Simulation summary

Crystal, Space group, Case, experiment, Functional, Remark, Mean atomic volume [Å^3/atom]
Li3Cd, Fm-3m, -, -, r²SCAN, -, 18
lithium arsenide (Li3As), P63/mmc, -, volume 16.27 Å³/atom (diffraction), GGA-PBE, -, 16
Hg2SSe, P3m1, -, -, PET-OMat-S+D3(BJ) (machine-learned potential), -, 28
Sr3Si2As4, C2/c, -, volume 26.78 Å³/atom (diffraction), r²SCAN, -, 27
antiperovskite Co3InN, -, -, -, GGA-PBEsol, -, 11
Cd3SeTe2, P-3m1, at 1 GPa, -, CHGNet 0.3.0 (machine-learned potential), -, 27
GaSn3, Fm-3m, at 3 GPa, -, GGA-PBE, -, 25
ZrSeTe, P-6m2, +2% uniaxial strain along [11-20], -, PBE+D3(BJ), -, 27
CoCuAl2, R3m, -, -, PET-OMat-S (machine-learned potential), -, 13
B2 VFe, -, -, volume 12.32 Å³/atom (diffraction), r²SCAN, doubtful, 13
indium phosphide (InP), R-3m, -, InP (F-43m): volume 25.27 Å³/atom (diffraction), PET-MAD-S 1.6 (machine-learned potential), -, 26
BTO (BaTiO3), Pm, -, BaTiO3 (R3m): volume 12.83 Å³/atom (diffraction), rigid-ion Morse (force field), doubtful, 13